Calculated properties

We ran HSEsol on NaCl-type ytterbium monosulfide and found that its calculated bandgap energy is 0.56 eV. Experimentally, YbS (Fm-3m) has an optical gap of 0.98 eV (optical spectroscopy).
We ran DFT (LDA) on the (001) facet of cubic CsO₄Cl (8.1 Å thick layer) and found that its calculated bandgap energy is 5.53 eV.
We ran HSEsol on zirconium dioxide (ZrO₂) (No. 137) and found that its calculated bandgap energy is 5.70 eV. When ZrO2 (P42/nmc) is measured, the band gap is 5.8 eV (tetragonal).
When the (110) facet of copper (Cu) (No. 225) (8.8 Å thick layer) is calculated with WC, the calculated bandgap energy is 0.00 eV. As measured, bulk Cu (Fm-3m) has a band gap of 0 eV (a metal, no gap).
When hafnium titanate (HfTiO₄) (No. 13) is calculated with r2SCANh, the calculated bandgap energy is 4.18 eV. Experiment gives HfTiO4 (orthorhombic, Pbcn) an optical gap of 3.42 eV (film, annealed, indirect allowed transition, XPS Hf:Ti 0.38:0.62, optical absorption).
When InGaN₂ (No. 156) is calculated with rSCAN, the calculated bandgap energy is 0.69 eV. In the lab, In0.5Ga0.5N (alloy, wurtzite, P63mc) shows a band gap of 1.75 eV (film, 295 K, optical absorption).
We ran DFT-PBEsol on Al₄PSb₃ (No. 25) and found that its calculated bandgap energy is 0.52 eV.
When the (100) facet of HfZrCu (No. 107) (6.3 Å thick layer) is calculated with r2SCAN+SOC, the calculated bandgap energy is 0.00 eV.
We ran DFT-r2SCAN on CsAuICl₂ (No. 69) and found that its calculated bandgap energy is 0.00 eV.
When MoSSe (No. 164) is calculated with DFT (LDA), the calculated bandgap energy is 0.49 eV. Experiment gives MoSSe (Janus 1H monolayer, P3m1) an optical gap of 1.75 eV (monolayer, 77 K, photoluminescence).
We ran HSE06@PBE on MgZnO₂ (No. 156) and found that its calculated bandgap energy is 3.60 eV. Experimentally, MgZnO2 (alloy, P63mc) has a band gap of 4.5 eV (film).
We ran DFT-HSE06 on the (001) facet of NaCl-type cesium iodide (15.3 Å thick layer) and found that its calculated bandgap energy is 4.92 eV. In experiments on bulk CsI (Pm-3m), the band gap is 6.37 eV.
When the (112̄0) facet of GeSnSSe (No. 160) (8.0 Å thick layer) is calculated with GLLB-SC, the calculated bandgap energy is 1.79 eV.
When cubic LaAlO3 (Pm-3m) is calculated with HSE06@PBE, the calculated bandgap energy is 5.11 eV. Experimentally, LaAlO3 (R-3c) has a band gap of 5.6 eV (single crystal, optical measurement).
When Cs₂AgTaS₄ (No. 70) is calculated with DFT-PBEsol, the calculated bandgap energy is 2.49 eV.
We ran HSE06@PBE on the (101̄1) facet of CaAl2Si2-type BaCd₂As₂ (No. 164) (10.4 Å thick layer) and found that its calculated bandgap energy is 0.89 eV. As measured, bulk BaCd2As2 (CaAl2Si2-type trigonal, P-3m1) has a band gap of 0.4 eV (ceramic, four-probe electrical resistivity versus temperature).